Task: estimate the PBE result for orthorhombic ordered PdGe$_{0.5}$Si$_{0.5}$ in Pmm2, no. 25.
Answer: mean atomic volume 16.9 Å³/atom

Q: What does PET-OMat-S (machine-learned potential) give for tetragonal NbTi$_2$MoN$_4$ in P4/mmm, no. 123 (at 2 gigapascals)?
A: The mean atomic volume is 10.1 Å³/atom.

Task: estimate the PET-MAD-S 1.6 (machine-learned potential) result for tetragonal Li$_4$AgBr$_5$ in I4/mmm, no. 139.
Answer: single-crystal elastic constant C44 16.09 GPa

Q: What does r2SCAN give for cubic Ba$_2$BiTaO$_6$?
A: The CBM effective mass is 0.77 m_e.

Experiment gives GaAs (P63mc) a highest zone-centre phonon of 267 cm⁻¹ (nanostructure, Raman scattering at room temperature).
Task: estimate the revPBE result for wurtzite gallium(III) arsenide in P6$_3$mc, no. 186 (remark: without LO-TO splitting).
Answer: top zone-centre optical mode 251 1/cm

Task: estimate the GLLB-SC result for YScTa2O8 in P2 (-0.8% biaxial strain in the (001) plane).
Answer: computed minimum direct band gap 6.980 eV

Q: What does PBE give for KBiHf2O6 in Amm2 (+1.6% biaxial strain in the (001) plane)?
A: The unit-cell parameter a is 8.436 Å, the unit cell dimension b is 5.905 Å, the lattice parameter c is 5.891 Å, the ρ is 7.934 g/cm^3, the mean distance to the closest neighbouring atom is 2.158 Å and the min. Bi–1NN distance is 2.168 Å.

Task: estimate the GFN1-xTB (tight binding) result for monoclinic ordered Si$_{0.5}$Ge$_{0.5}$ in Cm, no. 8.
Answer: K$_0$ 77 GPa

Task: estimate the PBE+D3(BJ) result for trigonal ordered Ti$_{0.5}$Zr$_{0.5}$S$_2$ in P3m1, no. 156 (+1.5% uniaxial strain parallel to [11$\bar{2}$0]) (remark: without LO-TO splitting).
Answer: top zone-centre optical mode 360 1/cm

Q: What does PBEsol give for tetragonal MnPt$_5$Ni$_6$ in P4/mmm, no. 123 (+2% biaxial strain parallel to (001))?
A: The mean atomic volume is 12.7 Å³/atom.

Q: What does PBEsol give for trigonal ordered ZnSe$_{0.5}$Te$_{0.5}$ in P3m1, no. 156 (-0.5% biaxial strain parallel to (11$\bar{2}$0)) (remark: without LO-TO splitting)?
A: The top zone-centre optical mode is 217 1/cm.

Task: estimate the SevenNet-l3i5 (machine-learned potential) result for PtCu6Al in R-3m.
Answer: single-crystal elastic constant C11 224.9 GPa, single-crystal elastic constant C12 127.0 GPa, single-crystal elastic constant C13 83.27 GPa, single-crystal elastic constant C33 233.8 GPa and single-crystal elastic constant C44 20.62 GPa